Within r²SCAN shifted to the HSE06 gap, InPaB2O6 (space group No. 15) is found to have a RI (long-wavelength limit) of 2.05, an ion-clamped dielectric constant of 4.21, an optical constant n at 589 nm of 2.14, a Δn(λ → ∞) of 0.126, an optical anisotropy Δn (589 nm) of 0.148 and a ν_d of 15.

Within r2SCAN, intermetallic Mg6PtZn (space group No. 139) is found to have a real part of the dielectric function at 633 nm of -27 and an imaginary relative permittivity (2nk) at 633 nm of 18.

Pt12In3Bi (space group P4/mmm) was studied in r2SCAN, where its resistivity × MFP, worst axis equals 47.8 ×10⁻¹⁶ Ω m².

Within r2SCAN, intermetallic TaV4Al3 (space group No. 47) is found to have a largest sphere-integrated spin magnetisation of 1.44 μ_B.

Within HSE06, Na2PmAcTe4 (sodium promethium actinium telluride) (space group No. 10) (remark: 4f levels left out) is found to have a theoretical energy band gap of 1.99 eV.

Within r2SCAN, intermetallic TaVPt2 (space group No. 123) is found to have a magnitude of the V spin magnetic moment with spin-orbit coupling of 1.16 μ_B.

Within r2SCAN, Zr4NbFe5 (space group P4/mmm) is found to have a net spin moment of 0.00 Bohr magnetons per atom.

intermetallic IrGa3 (space group No. 136) was studied in r2SCAN, where its ΔE_hull equals 31 meV/atom, its E_coh per atom equals 4.29 eV atom⁻¹, its mass density equals 9.49 g/cc and its ΔE_f with SOC equals -0.362 eV atom⁻¹. Experimentally, it has a formation enthalpy of -165 kJ/mol (298 K, direct synthesis calorimetry).

Within r2SCAN, Y2CuAu3Ga4 (space group P-4m2) is found to have a real part of the dielectric function at 633 nm of -6.8 and an imaginary relative permittivity (2nk) at 633 nm of 14.

Within r²SCAN+rVV10, Rb3PbMg2Cl9 (rubidium lead magnesium chloride) (space group No. 164) is found to have an electron occupation of the 4p subshell per rubidium atom of 6.0, a band center ε_4p − E_VBM of occupied Rb states of -9.26 eV, an electron occupation of the 6s subshell per lead atom of 2.0, a band center ε_6s − E_VBM of occupied Pb states of -5.47 eV, an electron occupation of the 6p subshell per lead atom of 1.3 and an electron occupation of the 3p subshell per chlorine atom of 5.7.

Within HSE06, KLiFeBr4 (potassium lithium iron bromide) (space group No. 82) is found to have a theoretical direct gap E_g^dir of 3.73 eV.

RbPt2O3 (rubidium platinum oxide) (space group No. 166) was studied in r2SCAN, where its nearest-neighbour Pt–O distance equals 2.04 Å and its nearest-neighbour Rb–O distance equals 2.95 Å.

Within r2SCAN, MgRuAs (magnesium ruthenium arsenide) (space group No. 62) is found to have a small-sphere absorption in water over the 400–700 nm range of 12 μm²/μm³ and a small-sphere absorption in water over the 700–1350 nm range of 5.0 μm²/μm³.

C10H8N4 (space group No. 2) was studied in r²SCAN+rVV10, where its V/N equals 9.6 A^3/atom. When C10H8N4 (P-1) is measured, the volume is 10.21 Å³/atom (190 K, diffraction).

Within r2SCAN, La3Mg2Pd2Si4 (space group Immm) is found to have a reflectance at a wavelength of 450 nm of 49 %, a reflectance at a wavelength of 550 nm of 50 %, a reflectance at a wavelength of 633 nm of 49 % and a reflectance at a wavelength of 650 nm of 48 %.

Ti2I3Cl (space group Pmn21) was studied in r²SCAN+U+rVV10, where its E_form equals -1.21 eV atom⁻¹.